compound; space group; system; functional; remark; result; observed
BaVI4; P2/m; spins up-up-down; rMS-RPBEl; -; "maximum spin magnetic moment on a single atom 2.669 Bohr magnetons; energy with respect to the calculation started from parallel spins -0.430 meV per V atom"; -
TaNi6Ga; P4/mmm; -; r²SCAN; -; ΔH_f -0.35 eV/atom; -
PbGe2Si5; Pmm2; -; HSE; doubtful: it includes the strain energy of another functional's geometry; ΔH_f 0.17 eV/atom; -
Hg2BeSeTe2; P3m1; -; Hartree-Fock; -; calculated energy gap 5.90 eV; -
Mn2Ir3Ge; P-3m1; at p = 6 GPa; HSE; -; B_0 253 GPa; -
GeH3BCl5PSi; P21/m; at p = 1 GPa; r2SCAN+D3(BJ); -; electron effective mass 1.79 m0; -
Sr2Co4CuSb3; P-4m2; -; r²SCAN; -; ΔH_f -0.21 eV/atom; -
C5H4N2O3S2; P-1; biaxially strained by -1.2% in the (001) plane; r²SCAN; -; electron effective mass 2.26 m0; -
LiVSe2; P-3m1; at 4 GPa; PBEsol+DMFT; -; "long-time d-shell moment in the paramagnet (maximum over sites) 1.850 Bohr magnetons; max. d-shell μ_inst 2.399 Bohr magnetons; quasiparticle mass enhancement 3.331"; -
BaLa5Se8; I-4; -; HSE; -; N(E) within ~0.4 eV of E_F 0.491 states/eV per atom; -
Au3Cu2; P-3m1; -; GGA-PBEsol; -; lowest optical-branch frequency at the BZ center (negative for an imaginary mode) 74.06 1/cm; -
MnFe3Al4; P4/mmm; -; GGA-PBEsol; without LO-TO splitting; highest Γ-point phonon frequency 356 1/cm; -
NaFeAlH6; P312; -0.75% biaxial strain in the (0001) plane; PET-MAD-S 1.6 (machine-learned potential); -; "E_strain 0.577 meV/atom; mean in-plane stress σ_∥ (positive = tensile) -1.409 GPa"; -
Co6PdNi; Pmm2; -; LDA; -; "N(E) within ~0.2 eV of E_F 1.024 states/eV per atom; spin polarization near the Fermi level -68.63 %; maximum spin magnetic moment on a single atom 1.655 Bohr magnetons"; -
CsRb3S2; P-4m2; -; TASK; -; reciprocal of the direction-averaged inverse hole effective mass 2.538 m0; -
Ca4HfPtO8; P2/m; -4.5% biaxial strain in the (010) plane, other dimensions held; HSE; -; calculated energy gap 2.89 eV; -
AuPb; P63/mmc; -; HISS+SOC; without LO-TO splitting; highest Γ-point phonon frequency 147 1/cm; -
Fe4Co2PdNi; Amm2; -; GGA-PBEsol; -; "cell length a 4.121 Å; lattice parameter b 5.278 Å; unit cell dimension c 8.501 Å; ρ_calc 9.095 g/cm³; average nearest-neighbor distance ⟨d_NN⟩ 2.460 Å"; -
SnZn7S7Se; P3m1; -; GGA-PBEsol; -; volume per atom 20.7 Å3/atom; -
PuB6; P4/mmm; -; GGA-PBEsol; -; Debye temperature (elastic) 567.8 K; -
Zr3Co3Zn2Hg; Amm2; Amm2-ordered, unlike-pair fraction 50%; MACE-MPA-0 (machine-learned potential); -; ΔH_f -0.27 eV/atom; -
IrCo5; P-62m; [1-100], [0001] shear strain component = +1.2%; GGA-PBEsol; -; magnetic moment 1.32 μB per atom; -
WMo2O8; P-3m1; biaxially strained by +3% in the (001) plane; rev-vdW-DF2; -; calculated energy gap 0.00 eV; -
rhombohedral BiAlO3; -; biaxially strained by +0.5% in the (11-20) plane; HSE; -; "cell length a 5.382 Å; unit cell dimension c 13.42 Å; ρ_calc 8.434 g/cm³; average nearest-neighbor distance ⟨d_NN⟩ 1.946 Å; smallest first-neighbour distance of bismuth 2.256 Å; longest Bi bond length in the first coordination shell 2.570 Å"; "unstrained BiAlO3 (R3c): a = 5.375, c = 13.391 Å (powder); unstrained BiAlO3 (perovskite, R3c): density = 8.201 g/cm³ (from unit-cell volume)"
TaCo; P21/m; -; GGA-PBEsol; doubtful: it relaxed to a cell whose proportions differ from the given one's by over 8%; volume per atom 13.9 Å3/atom; -
LaYCu2Ni2; P-3m1; -; GGA-PBEsol; -; ΔH_f -0.26 eV/atom; -
AuBiTe; C2/c; -; HSE; -; volume per atom 29.5 Å3/atom; -
Ir7Co; Fm-3m; -; HLE17; -; magnetic moment 0.39 μB per atom; -
Ba3NiO4; R-3c; +1% biaxial strain in the (0001) plane; rigid-ion Morse (force field); -; "E_strain 1.482 meV/atom; mean in-plane stress σ_∥ (positive = tensile) 1.229 GPa"; -
MnPt2Ni3; Pmmm; at p = 4 GPa; GGA-PBEsol; -; volume per atom 12.1 Å3/atom; -
Sr3CaCd4O8; Pm; -; r²SCAN; -; calculated minimum direct band gap 1.208 eV; -
YBrClI; P-1; -; LDA; doubtful; reciprocal of the direction-averaged inverse hole effective mass 3.293 m0; -